According to SevenNet-l3i5 (machine-learned potential), MnFePtNi (#47) has a V/N of 12.7 Å³ per atom.

According to GGA-PBE, Hf3VCN3 (#38) (opposite spins on successive (100) layers) has a V/N of 11.2 Å³ per atom.

At the GGA-PBEsol level, LiCaHSnO4 (P21) shows a ρ_calc of 3.881 g/cm3, an avg. NN distance r_NN of 1.708 Å, a length of lattice vector a of 5.498 Å, a cell parameter along the b axis of 6.826 Å, a length of lattice vector c of 5.586 Å and a lattice parameter β (conventional cell) of 109.6 °.

According to GGA-PBE, ordered GaTe0.5S0.5 (#46) (+1.5% biaxial strain in (001), no Poisson relaxation) has an avg. NN distance r_NN of 2.632 Å, a shortest S nearest-neighbour distance of 2.341 Å and a maximum first-shell bond length around sulfur of 2.341 Å.

At the GGA-PBEsol level, lead hafnium oxide (#87) shows a conduction-band effective mass of 0.38 mₑ.

At the GGA-PBEsol level, AgBeAs (#194) shows an E_form of 0.17 eV per atom.

At the HSE06@PBE level, Pb3S2Se (#139) shows a calculated bandgap of 0.75 eV.

At the GGA-PBEsol level, PtNi3Al4 (#65) shows a length of lattice vector a of 5.824 Å, a cell parameter along the b axis of 11.57 Å, a length of lattice vector c of 2.945 Å, a ρ_calc of 8.019 g/cm3 and an avg. NN distance r_NN of 2.504 Å.

According to SevenNet-0 (machine-learned potential), ordered Sn0.5Si0.5O2 (#164) has a B_0 of 99 GPa.

According to GGA-PBE, AuInO3 (#15) (-1% (010) biaxial strain) (remark: doubtful) has a hole effective mass m_h* harmonically averaged over directions of 1.790 mₑ.

According to GGA-PBE, 9R-barium metagermanate has an E_form of -2.17 eV per atom.

At the GGA-PBEsol level, a nanosheet of Ti2N2FBr (remark: doubtful) shows an E_vac − E_CBM of 5.94 eV.

According to DFT-LDA, CuPt-ordered GaAlAs2 (R3m) (-1.5% uniaxial strain along [0001]) has a wavenumber of the lowest-lying optical phonon at the Brillouin zone centre (negative if imaginary) of 61.64 cm-1.

At the PET-OMAD-S+D3(BJ) (machine-learned potential) level, ordered In0.5Ga0.5Se0.75Te0.25 (#156) shows a B_0 of 36 GPa.

At the GGA-PBEsol level, Ti4In2CO (#164) (-1% (0001) biaxial strain) shows an electronic DOS in a window of about ±0.2 eV centered on the Fermi energy of 0.525 states/eV per atom, a strain energy per atom of 2.530 meV per atom and an average in-plane stress (tensile positive) of -2.684 GPa.

At the PET-OMAD-S (machine-learned potential) level, ordered In0.5Sc0.5N (#8) shows a V/N of 14.7 Å³ per atom.

According to PBEsol+D3, S (P3221) (-0.75% biaxial strain in the (0001) plane) has a calculated E_g^dir of 1.528 eV.

At the r²SCAN level, germanium carbide (#6) (under uniaxial strain of -1% in the [100] direction) shows a V/N of 12.4 Å³ per atom.

According to DFT-LDA, In2AlN3 (#44) (uniaxial [001] strain of -3.6%, laterally clamped) has a calculated bandgap of 0.75 eV.

At the optB88-vdW level, zinc-blende SiGe (F-43m) shows a conduction-band effective mass of 0.27 mₑ.

At the GGA-PBE level, Ta2ZrCN2 (#8) shows an E_form of -0.94 eV per atom.

At the MACE-MPA-0 (machine-learned potential) level, HfVH3 (#63) shows a Hill shear modulus of 28.82 GPa and a Young's modulus E in the Hill approximation of 80.86 GPa.

According to GGA-PBE, PbVO2Se (#123) has a net magnetic moment μ of 0.21 μB per atom.

At the GGA-PBE level, SiC7 (P-43m) (+1% biaxial strain in the (001) plane) (remark: without LO-TO splitting) shows a highest optical phonon frequency at Γ of 1195 cm-1.

At the rev-vdW-DF2 level, W2Zr2S5Se3 (P3m1) (on the lattice of W2Mo2S5Se3) shows an electronic DOS in a window of about ±0.4 eV centered on the Fermi energy of 0.301 states/eV per atom.

According to GGA-PBE, ordered In0.25Ga0.5Al0.25As (#6) (under uniaxial strain of +1.6% in the [010] direction) has a calculated E_g^dir of 0.517 eV.

According to GGA-PBE, Ni2In-type Mn2Sn (P63/mmc) (+1% uniaxial strain along [1-100]) (remark: doubtful) has a spin polarization P close to the Fermi level of -5.84 %.

According to GGA-PBEsol, ZrTi2N3 (#12) (C2/m ordering) has an E_form of -1.91 eV per atom.

At the PET-OMat-S (machine-learned potential) level, TiCoCuAl (#99) (+1.6% (001) biaxial strain) shows a V/N of 13.3 Å³ per atom.

According to GGA-PBE, ordered In0.5Sc0.25Al0.25N (#8) has an average nearest-neighbor distance at the 4-coordinate Sc site of 2.119 Å.

As measured, MgGeO3 (ilmenite structure, R-3) has a longitudinal speed of sound of 7.97 km/s (polycrystal) and a transverse speed of sound of 4.21 km/s (polycrystal). At the SevenNet-0+D3(BJ) (machine-learned potential) level, magnesium metagermanate (#155) shows an elastic constant C44 of 90.34 GPa, a ν (Hill average) of 0.277, a polycrystalline longitudinal sound velocity of 7.715 km s⁻¹, a transverse elastic wave velocity in the polycrystal of 4.286 km s⁻¹ and a Debye temperature Θ_D from the average sound velocity of 665.2 K.

In the lab, unstrained AlOCl (Pmmn) shows a volume of 16.71 Å³/atom (diffraction). According to r2SCAN+rVV10, aluminum oxide chloride (#59) (under uniaxial strain of +1% in the [100] direction) has a V/N of 14.7 Å³ per atom.